{"compound": "PbSe₂Sn₃Te₂", "space_group": "Fmm2", "method": "PET-OMat-S (machine-learned potential)", "average volume per atom [Å3/atom]": 31.9}
{"compound": "LiO₄RbW", "space_group": "I4̄", "method": "PET-OMAD-S (machine-learned potential)", "bulk modulus K [GPa]": 20}
{"compound": "Br₅CdClKSb", "space_group": "P1", "method": "GGA-PBEsol", "average volume per atom [Å3/atom]": 34.3}
{"compound": "Na2SiSeO6", "space_group": "R3", "system": "+1.5% biaxial strain in the (11-20) plane", "method": "PET-OMat-S (machine-learned potential)", "E_strain [meV/atom]": 2.740, "average in-plane normal stress (+ tensile, − compressive) [GPa]": 2.612}
{"compound": "geikielite (MgO₃Ti)", "space_group": "R3̄", "system": "-1.2% uniaxial strain along [1-100]", "method": "HSE", "average volume per atom [Å3/atom]": 10.1, "experiment": "unstrained MgO3Ti (R-3): volume 10.25 Å³/atom (diffraction)"}
{"compound": "Ir2Cu2Pt", "space_group": "C2/m", "method": "AM05", "electronic DOS in a window of about ±0.2 eV centered on the Fermi energy [states/eV per atom]": 0.733}
{"compound": "CuTiZr₂", "space_group": "P4/mmm", "system": "+3% biaxial strain in the (100) plane", "method": "HSE", "remark": "without LO-TO splitting", "highest Γ-point phonon frequency [cm-1]": 224}
{"compound": "Sr4GeSe5", "space_group": "I4", "method": "r²SCAN", "remark": "doubtful", "effective mass of electrons [m_0]": 0.44}
{"compound": "GePtSn", "space_group": "F4̄3m", "system": "on the lattice of SnCoGe", "method": "GGA-PBEsol", "electronic DOS in a window of about ±0.2 eV centered on the Fermi energy [states/eV per atom]": 0.384, "avg. Fermi velocity v_F [10⁵ m/s]": 6.928, "directionally averaged bare plasma frequency [eV]": 5.716, "product of resistivity and electron mean free path, averaged over directions [10⁻¹⁶ Ω m²]": 12.95}
{"compound": "Al₄CaO₈Sr", "space_group": "Pm", "method": "vdW-DF", "E_form [eV per atom]": -3.32}
{"compound": "CoHfNiZr", "space_group": "Amm2", "system": "+2% biaxial strain in the (001) plane", "method": "GGA-PBEsol", "average volume per atom [Å3/atom]": 15.9}
{"compound": "AuPS₂", "space_group": "Cm", "system": "+2.4% uniaxial strain along [001], other dimensions held", "method": "r2SCAN+D3(BJ)", "computed band gap [eV]": 0.57}
{"compound": "Ag₄AuIn", "space_group": "P3m1", "method": "r²SCAN", "average volume per atom [Å3/atom]": 18.3}
{"compound": "As₂Ga₇Sb₅", "space_group": "R3m", "system": "on the lattice of In7As2Sb5", "method": "GGA-PBEsol", "computed band gap [eV]": 0.00}
{"compound": "CuHfIr₂", "space_group": "I4/mmm", "method": "r²SCAN", "ρ [g/cm^3]": 17.24, "mean nearest-neighbour distance [Å]": 2.738, "unit-cell parameter a [Å]": 4.039, "c-axis lattice parameter [Å]": 7.398, "average distance from the Hf site to its 12 nearest neighbors [Å]": 2.778}
{"compound": "delta-HfN", "method": "TM", "electronic DOS in a window of about ±0.4 eV centered on the Fermi energy [states/eV per atom]": 0.298}
{"compound": "GeIn₂MgN₄", "space_group": "I4̄2m", "method": "MS1", "average volume per atom [Å3/atom]": 13.7}
{"compound": "LaSe₂", "space_group": "Immm", "system": "+2.25% biaxial strain in the (010) plane, other dimensions held", "method": "r²SCAN", "mean nearest-neighbour distance [Å]": 2.772, "minimum first-shell distance around La [Å]": 2.967, "longest La–X distance (X = first-shell neighbor) [Å]": 3.321}
{"compound": "BaCe₂Se₃", "space_group": "P3̄m1", "method": "r²SCAN", "magnetic moment per atom [Bohr magnetons per atom]": 0.45}
{"compound": "Ge₂IrLaPt", "space_group": "I4̄m2", "method": "N12", "average volume per atom [Å3/atom]": 18.2}
{"compound": "CORu₂", "space_group": "I4₁/amd", "method": "r²SCAN", "ρ [g/cm^3]": 8.981, "mean nearest-neighbour distance [Å]": 2.098, "unit-cell parameter a [Å]": 4.147, "c-axis lattice parameter [Å]": 9.899, "average distance from the Ru site to its 6 nearest neighbors [Å]": 2.203}
{"compound": "Cu₃La₂Ni", "space_group": "Pmm2", "method": "r²SCAN", "average volume per atom [Å3/atom]": 20.2}
{"compound": "AsCa₄I₂P", "space_group": "P2/m", "method": "PET-MAD-S 1.6+D3(BJ) (machine-learned potential)", "average volume per atom [Å3/atom]": 29.7}
{"compound": "Re₃S₃Se₂Te", "space_group": "Cm", "method": "rVV10", "average volume per atom [Å3/atom]": 20.7}